DFT (r2SCAN) predicts that C2CrMoVW [P4mm] (on the lattice of NbMoVCrC2) has a calculated band gap Eg of 0.00 eV. DD-RSH-CAM gives antifluorite Li2O (+1% uniaxial strain along [001]) a calculated band gap Eg of 8.82 eV. When unstrained Li2O (Fm-3m) is measured, the band gap is 8.0 eV.